{"compound": "YbIn3", "system": "film, in (111) orientation,, approximately 8 Å thick, with Ga on the outermost In sites", "method": "r²SCAN", "work function [eV]": 3.4}
{"compound": "Pt2PdTe3Se3", "space_group": "P31m", "method": "r2SCAN+D3(BJ)", "density of states within about 0.4 eV of the Fermi level [states/eV per atom]": 0.315, "energy of mixing from Pt2PdTe6 and Pt2PdSe6 in the P-31m structure [meV/atom]": 8.061}
{"compound": "Nb2RhAl3", "space_group": "P6_3/mmc, no. 194", "system": "(10-10) surface, d_slab = 9.0 Å", "method": "HSE", "calculated band gap [eV]": 0.0}
{"compound": "Ti3Nb2", "space_group": "I4/mmm, no. 139", "system": "(001) surface, d_slab = 21.8 Å", "method": "rev-vdW-DF2", "remark": "doubtful: it includes the strain energy of another functional's geometry", "surface energy [J/m2]": 1.8}
{"compound": "LaRhPF", "space_group": "P4/nmm", "method": "DFT-LDA", "remark": "doubtful: it includes the strain energy of another functional's geometry", "formation energy [eV/atom]": -2.3}
{"compound": "LaAu2GaSi", "space_group": "P4/nmm", "system": "(100) surface, 4.3 Å film", "method": "BLYP", "density of states within about 0.2 eV of the Fermi level [states/eV per atom]": 0.781}
{"compound": "Heusler TmAg2In", "method": "MS1", "magnetic moment [μB/atom]": 0.4}
{"compound": "LaYZn2In2", "space_group": "P-3m1, no. 164", "system": "(11-20) surface, d_slab = 4.6 Å", "method": "vdW-DF3-opt2", "density of states within about 0.2 eV of the Fermi level [states/eV per atom]": 1.032}
{"compound": "CeCoGeH", "space_group": "P4/nmm", "method": "r²SCAN", "lattice constant a [Å]": 3.970, "lattice constant c [Å]": 7.441, "density [g/cm³]": 7.723, "mean distance to the nearest neighbour [Å]": 2.366, "shortest distance between two atoms [Å]": 2.350, "expt.": "a = 4.04, c = 7.735 Å (diffraction)"}
{"compound": "CsCl-type PdAl", "system": "magnesium at the palladium position, substitution level 1/16", "method": "rev-vdW-DF2", "remark": "doubtful: it includes the strain energy of another functional's geometry", "substitution energy [eV]": 2.0}
{"compound": "Fe9Se7S", "space_group": "F-43m, no. 216", "method": "PBEsol+DMFT", "largest lasting moment of a d shell in the paramagnet [μB]": 1.894, "largest instantaneous moment of a d shell [μB]": 2.381, "mass enhancement of the quasiparticles": 4.241}
{"compound": "Ti2ZnN", "space_group": "P6_3/mmc, no. 194", "system": "bismuth at the zinc position, substitution level 1/8", "method": "rev-vdW-DF2", "remark": "doubtful: it includes the strain energy of another functional's geometry", "substitution energy [eV]": -0.4}
{"compound": "Ti2In5", "system": "film, in (100) orientation,, approximately 10 Å thick, with Cd on the outermost In sites", "method": "optB86b-vdW", "work function [eV]": 4.1}
{"compound": "SnPt3S4Se4", "space_group": "P3m1", "system": "neutral Se vacancy (site 2 of 4), 36-atom cell", "method": "HSE06+D3(BJ)", "calculated widest gap near the Fermi level [eV]": 0.278, "calculated gap between filled and empty levels [eV]": 0.278}
{"compound": "aluminum niobate", "space_group": "F-43m, no. 216", "system": "neutral niobium monovacancy, 24-atom supercell, referenced to the pure elements", "method": "PET-OMat-S (machine-learned potential)", "formation energy [eV]": 18.7}
{"compound": "Nb4B2SnS", "space_group": "P-6m2, no. 187", "system": "(11-20) surface, d_slab = 4.9 Å", "method": "DFT-LDA", "work function [eV]": 4.1}
{"compound": "HfNb2Mo", "space_group": "P4/mmm", "system": "(110) surface, 4.6 Å film", "method": "r²SCAN", "surface energy [J/m2]": 2.2}
{"compound": "Ca3Au2AgIn3", "space_group": "P-62m", "system": "(10-10) surface, 20.5 Å film", "method": "WC", "work function [eV]": 2.6}
{"compound": "HfPt2O6", "space_group": "P-31m, no. 162", "system": "(10-11) surface, d_slab = 12.5 Å", "method": "GGA-PBEsol", "calculated band gap [eV]": 0.2}
{"compound": "PtPdS4", "space_group": "P21/c", "system": "neutral S vacancy (next to 2 Pt and 1 S), 24-atom cell", "method": "r2SCAN+rVV10", "mean outward shift of the defect site's first shell of neighbours [Å]": -0.052, "largest shift of a host atom [Å]": 0.297}
{"compound": "Ti6Ni2N", "space_group": "C2/m, no. 12", "system": "(100) surface, d_slab = 15.1 Å", "method": "r²SCAN", "work function [eV]": 4.6}
{"compound": "HfPdCuIn", "space_group": "F-43m, no. 216", "system": "manganese at the palladium position, substitution level 1/8", "method": "r²SCAN", "lattice constant a [Å]": 6.459, "mean distance from the doped site to its 8 nearest neighbours [Å]": 2.802, "change in volume per atom [%]": 0.048}
{"compound": "K2SrCr2O8", "space_group": "R-3m, no. 166", "system": "neutral strontium monovacancy, 52-atom supercell, referenced to the pure elements", "method": "GGA-PBEsol", "remark": "doubtful: the cell's symmetry or starting geometry may have kept it from a lower structure", "formation energy [eV]": 10.9}
{"compound": "Sc3CuO", "space_group": "Cmcm", "system": "neutral Cu vacancy, 30-atom cell, from the pure elements", "method": "r²SCAN", "formation energy [eV]": 1.4}